DFT results

Experimentally, ScH2 (Fm-3m) has a volume of 9.12 Å³/atom (diffraction). When fluorite-type ScH2 (Fm-3m) is calculated with GGA-PBEsol, the average volume per atom is 8.8 Å3/atom.
When ordered Ge0.5Si0.5C (P-4m2, No. 115) (uniaxial [001] strain of +0.5%) is calculated with PET-MAD-S 1.6 (machine-learned potential), the average volume per atom is 11.2 Å3/atom.
We ran revPBE on HfRuNiSi2 (I-4m2) and found that its average volume per atom is 14.8 Å3/atom.
When TlBiTe2 (R-3m) is calculated with PET-OMat-S (machine-learned potential), the average volume per atom is 36.6 Å3/atom.
Experiment gives ScGa3 (Pm-3m) a volume of 17.17 Å³/atom (diffraction). We ran r²SCAN on L12 ScGa3 (Pm-3m) and found that its average volume per atom is 16.9 Å3/atom.
Experiment gives unstrained La2O2S (P-3m1) a volume of 19.70 Å³/atom (diffraction). We ran MACE-MPA-0 (machine-learned potential) on hexagonal La2O2S (P-3m1, No. 164) (ε_biax = +0.8% in the (0001) plane) and found that its average volume per atom is 20.1 Å3/atom.
We ran PET-OMAD-S (machine-learned potential) on PdAl (P213) and found that its average volume per atom is 14.2 Å3/atom.
As measured, TiH2 (I4/mmm) has a volume of 7.25 Å³/atom (diffraction). When ε-TiH2 (I4/mmm, No. 139) is calculated with PET-OMat-S (machine-learned potential), the average volume per atom is 7.2 Å3/atom.
As measured, HfN (Fm-3m) has a volume of 11.53 Å³/atom (diffraction). When delta-HfN is calculated with GGA-PBE, the average volume per atom is 11.6 Å3/atom.
In experiments on LaH2 (Fm-3m), the volume is 15.00 Å³/atom (diffraction). When cubic LaH2 is calculated with GGA-PBE, the average volume per atom is 15.1 Å3/atom.
When ordered In0.25Al0.75As (R3m, No. 160) is calculated with GGA-PBEsol, the average volume per atom is 24.2 Å3/atom.
Experimentally, unstrained PbTe (Fm-3m) has a volume of 29.18 Å³/atom (diffraction). When rock-salt PbTe (Fm-3m) (+0.5% biaxial strain in the (001) plane) is calculated with PET-OMat-S (machine-learned potential), the average volume per atom is 35.8 Å3/atom.